First-principles data

formula & symmetry & system & theory & remark & result & lab value \\
\hline
Ta2NiS5 & Cmcm & +0.5% biaxial strain in the (010) plane & PET-OMAD-S+D3(BJ) (machine-learned potential) & - & energy relative to the unstrained structure 0.455 meV atom⁻¹; mean in-plane stress (negative in compression) 0.799 GPa & - \\
211 MAX phase AlNb$_2$C & - & lattice parameters set to Nb$_2$GaC values & DFT-PBEsol & - & single-crystal elastic constant C33 319.9 GPa; single-crystal elastic constant C44 163.2 GPa & - \\
anti-CdI2-type Ag$_2$F & - & - & DFT-PBEsol & - & single-crystal elastic constant C33 245.5 GPa; single-crystal elastic constant C44 30.99 GPa; Poisson's ratio (Hill) 0.382; aggregate compressional wave velocity V$_P$ 4.122 km/s; polycrystalline transverse sound velocity 1.804 km/s; Debye temperature from elastic constants 249.6 K & - \\
orthorhombic Sn$_2$Au$_2$CuAg & Immm & biaxially strained by -2% in the (010) plane & DFT-PBE & - & a-axis lattice constant 3.947 angstrom; b 4.390 angstrom; c-axis lattice parameter 13.57 angstrom; volumetric mass density 11.34 g/cc; mean NN distance 2.737 angstrom; minimum first-shell distance around Sn 2.752 angstrom & - \\
orthorhombic Ni$_5$PtFeMn & Immm & ε_[001] = +1%, uniaxial & DFT-PBEsol & - & longest Ni–neighbour distance in the first coordination sphere 2.536 angstrom; ⟨ε$_⊥$⟩ -0.348 % & - \\
MnV2SnO6 & P21/m & - & DFT (r2SCAN) & - & calculated band gap on the k-point mesh, which may exceed the true gap (0 if below 0.1 eV) 0.48 eV & - \\
monoclinic AlGa$_6$N$_7$ & C2/m & biaxially strained by +1% in the (100) plane & DFT (r2SCAN) & - & average volume per atom 9.3 A^3/atom & - \\
alpha′-InAg$_3$ & Pm$\bar{3}$m & - & DFT (r2SCAN) & doubtful & DOS near E$_F$ (about ±0.2 eV) 0.290 states/eV per atom & - \\
rhombohedral Zn$_2$Mg$_3$O$_5$ & R$\bar{3}$m & ε_[0001] = +1.5%, uniaxial & DFT-PBEsol & - & ⟨ε$_⊥$⟩ -0.314 % & - \\
Sn3Ge5 & P3m1 & at 2 GPa & DFT-PBE & without LO-TO splitting & highest-frequency Γ mode without LO–TO splitting 269 cm⁻¹ & - \\
Ta2VCN2 & Amm2 & - & AM05 & - & average volume per atom 10.9 A^3/atom & - \\
orthorhombic SnRu$_2$Sr$_3$O$_9$ & Cmmm & biaxially strained by +1.5% in the (001) plane & DFT-PBE & - & average volume per atom 13.3 A^3/atom & - \\
monoclinic ScGa$_2$BN$_4$ & Cm & lattice parameters set to Ga$_2$AlBN$_4$ values & DFT-PBEsol & - & calculated minimum direct energy gap 2.560 eV & - \\
hexagonal close-packed Os & - & biaxially strained by +1% in the (11$\bar{2}$0) plane & SevenNet-l3i5 (machine-learned potential) & - & average volume per atom 14.5 A^3/atom & unstrained Os (P63/mmc): volume = 13.98 Å³/atom (diffraction) \\
rhombohedral TiPtN$_2$ & R$\bar{3}$m & - & DFT-PBE & - & DOS near E$_F$ (about ±0.2 eV) 0.628 states/eV per atom; average electron speed at the Fermi level 3.809 10⁵ m/s & - \\
GaInAl2O6 & R3, rhombohedral & - & SevenNet-0 (machine-learned potential) & - & average volume per atom 10.0 A^3/atom & - \\